With r2SCAN+U+rVV10, we obtain for tetragonal NaNi3O6 (I41/amd) a volume of 10 Å³/atom.
Calculations on orthorhombic MnFe2In3O9 (Cmcm) with r2SCAN+U yield a shear modulus of 74 GPa and a Young's modulus of 197 GPa.
With r2SCAN+rVV10, we obtain for trigonal AgZn3ScSe5 (P3m1) an energy of formation of -1.0 eV/atom.
With r2SCAN, we obtain for tetragonal HfVCrC (P4/nmm) a volume of 13 Å³/atom.
With r2SCAN+rVV10, we obtain for cubic Li3NbTe4 (P-43m) a shear modulus of 4 GPa and a Young's modulus of 10 GPa.
With HSE06, we obtain for tetragonal Ba2Mn2ZnAs2Te2 (P-4m2) a computed band gap of 1.2 eV.
With r2SCAN, we obtain for rhombohedral AuGaHfO3 (R-3) an energy of formation of -2.2 eV/atom.
Calculations on RbK2LiGe3Si (Pmn21) with r2SCAN yield a net moment of 0.0 μB/atom.
Calculations on triclinic Cu5AlO4 (P-1) with r2SCAN yield an energy of formation of -1.2 eV/atom.
With r2SCAN, we obtain for tetragonal Ba2CrMn2P2O2 (P4/mmm) a volume of 19 Å³/atom.
With HSE06, we obtain for Zn3Fe2Al4Te12 (Cm) a computed band gap of 0.0 eV.
Calculations on monoclinic Be15Al4O21 (Cm) with HSE06 yield a volume of 7 Å³/atom.
Calculations on monoclinic Ta2S5 (Pm) with r2SCAN+rVV10 yield a volume of 20 Å³/atom.
Calculations on Li3IrH6 (P-31m) with HSEsol yield a computed band gap of 4.6 eV.
Calculations on triclinic Na2GaBO4 (P-1) with r2SCAN yield a volume of 10 Å³/atom.
With r2SCAN+U, we obtain for rhombohedral SrBiCoSbO6 (R3) a volume of 13 Å³/atom.
Calculations on hexagonal WNi3P4 (P-6m2) with r2SCAN+rVV10 yield an energy of formation of -0.3 eV/atom.
With HSE06, we obtain for tetragonal K5Ag8TbF32 (P422) a density of 3.85 g/cm³ and an energy above competing phases of -3 meV/atom.
With PBEsol, we obtain for an orthorhombic FeSi2P3(001) slab (Imm2) a surface energy of 0.7 J/m2.
With r2SCAN, we obtain for hexagonal TiMn2SiC2 (P63/mmc) a shear modulus of 107 GPa and a Young's modulus of 272 GPa.
With HSEsol, we obtain for Sr2YbSi3O9 (C2/c) a volume of 14 Å³/atom.
With r2SCAN, we obtain for BiGaO3 (R3c) an energy of formation of -1.6 eV/atom.
With r2SCAN, we obtain for orthorhombic TiFeAl (Cmcm) a volume of 14 Å³/atom.
With r2SCAN, we obtain for tetragonal LiSr2FeN2 (P42/mnm) a largest atomic moment of 2.44 μB, a magnetisation of 0.00 T and a lead of parallel spins over the best other order of -3 meV per magnetic atom.
With r2SCAN, we obtain for Gd2Mg2O5 (P-1) a volume of 13 Å³/atom.
Calculations on the (10-10) surface of D024 HfPt3 (P63/mmc) with r2SCAN yield a surface energy of 2.2 J/m2.
In experiments on RhSb2 (P21/c), the volume is 21.58 Å³/atom (diffraction). Calculations on orthorhombic RhSb2 (Pnnm) with r2SCAN+rVV10 yield a volume of 22 Å³/atom.
With r2SCAN+rVV10, we obtain for tetragonal LiInPo2 (I-42d) a net moment of 0.0 μB/atom.
With the RPA on formation and cohesion (on r2SCAN's orbitals), we obtain for Zr2TiO6 (C2/c) (remark: from hcp Zr and hcp Ti) a formation energy by the RPA of -3.46 eV per atom.
With r2SCAN, we obtain for a rhombohedral HfW4C5(01-18) slab (R-3m) a surface energy of 3.0 J/m2.
With r2SCAN, we obtain for Cu2PtMoO6 (P2/c) (no spin) a volume of 13 Å³/atom.
When Sb2SeS2 (alloy, Pnma) is measured, the band gap is 1.42 eV (film, optical transmission). Calculations on orthorhombic Sb2SeS2 (Pnma) with HSE06+D3 yield a computed least direct gap of 1.46 eV, a density of 5.43 g/cm³ and an energy above competing phases of 7 meV/atom.